First-principles data

With rev-vdW-DF2, we obtain for a sheet of Ta2PdSe6 (C2/m) (1 layer) a work function of 5.32 eV.
With HSE06@PBE, we obtain for Bi4Sb4Se6TeS5 (#6) a theoretical E_gap of 0.59 eV.
With r²SCAN, we obtain for C14 Mg2Y (10-10) (#194) (15.6 Å slab) (remark: doubtful: it includes the strain energy of another functional's geometry) a surface energy σ of 0.99 J m-2.
Calculations on Ti2Sn2AsSe7 (#8) (pair in the close arrangement) with PET-MAD-S 1.6 (machine-learned potential) (remark: doubtful: it includes the strain energy of another functional's geometry) yield a binding energy Eb of the defect pair (negative for attraction) of -0.482 eV.
Calculations on the (010) surface of RbYCdAs2 (Cmc21) (22.5 Å film) with GGA-PBE yield a theoretical direct band gap of 0.399 eV.
With DFT-LDA, we obtain for an atomically thin sheet of HfTe2 (hafnium ditelluride) (#186) (1-layer) a work function of 4.99 eV.
With HSE06@PBE, we obtain for a sheet of WSe2 a theoretical E_gap of 2.18 eV.
With GGA-PBEsol, we obtain for Ga2Te5 (digallium pentatelluride) (#87) a volume per atom of 30.1 Å³/atom.
Calculations on Ca6N2AsP (#31) with PET-MAD-S 1.6 (machine-learned potential) yield a bulk modulus B of 63 GPa.
Calculations on tetragonal WSi2 (I4/mmm) with BLYP (remark: doubtful: it includes the strain energy of another functional's geometry) yield a ΔHf of 0.07 eV/atom. In experiments on it, the formation enthalpy is -22.4 kcal/mol (298 K).
With GGA-PBE, we obtain for theta-alumina (001) (16.4 Å slab) (remark: doubtful: it includes the strain energy of another functional's geometry) a surface energy σ of 1.54 J m-2. As measured, Al2O3 (phase not stated) has a mean surface energy of 0.905 J/m² (polycrystal).
Calculations on monoclinic hafnium oxide (010) (5.2 Å slab) with RPBE yield a valence band maximum below the vacuum level of 3.76 eV.
With GGA-PBEsol, we obtain for ZnSiN2 (zinc silicon nitride) (#160) a lowest zone-centre optic mode frequency (negative when imaginary) of 163.1 1/cm.
With HSE06@PBE, we obtain for the (110) surface of zinc-blende BP (F-43m) (11.3 Å film) a theoretical E_gap of 1.07 eV. Measurements on bulk BP (F-43m) find a band gap of 2.1 eV (indirect).
With PET-OMat-S (machine-learned potential), we obtain for scandium gallium aluminum nitride (Sc2GaAl3N6) (#12) a Voigt–Reuss–Hill shear modulus of 145.2 GPa, an isotropic Young's modulus in the Voigt–Reuss–Hill (VRH) scheme of 358.6 GPa, a max. Γ phonon freq. (computed cell) of 684.2 1/cm and an E_mix (ref. ScAlN2 and GaAlN2, both R-3m) of 4.668 meV/atom.
Calculations on L12 TiPt3 (Pm-3m) with GGA-PBEsol (remark: doubtful) yield a DOS near EF (about ±0.2 eV) of 0.367 states/eV per atom.
With SCAN, we obtain for gold lead phosphide (Au2PbP2) (#63) a DOS near EF (about ±0.4 eV) of 0.299 states/eV per atom.
With HSE06@PBE, we obtain for CdZnSeS (#24) a theoretical E_gap of 2.10 eV. Experimentally, Cd0.5Zn0.5S0.5Se0.5 (wurtzite, P63mc) has a band gap of 2.45 eV (film, 300 K, optical transmission).
Calculations on the (010) face of palladium nickel silicide (Pd4Ni2Si3) (#38) (5.3 Å slab) with GGA-PBE (remark: doubtful: it includes the strain energy of another functional's geometry) yield a surface energy σ of 1.86 J m-2.
Calculations on the (0001) face of lithium gold phosphide (Li2AuP) (#194) (15.6 Å slab) with r²SCAN+SOC yield a theoretical E_gap of 0.00 eV.
With r²SCAN+rVV10, we obtain for a Ga atom occupying an Ir lattice site in rutile iridium oxide (1 of 8 replaced) a DOS near EF (about ±0.4 eV) of 0.451 states/eV per atom.
With PBE+D3(BJ), we obtain for ZrSnS3Te (#156) a cell parameter a of 3.719 Å and a unit-cell edge length c of 24.14 Å.
With GGA-PBE, we obtain for Cs2BrCl (#225) a bulk modulus B of 13 GPa.
Calculations on orthorhombic dimolybdenum carbide (010) (6.1 Å slab) with revPBE (remark: doubtful: it includes the strain energy of another functional's geometry) yield a surface energy σ of 2.96 J m-2.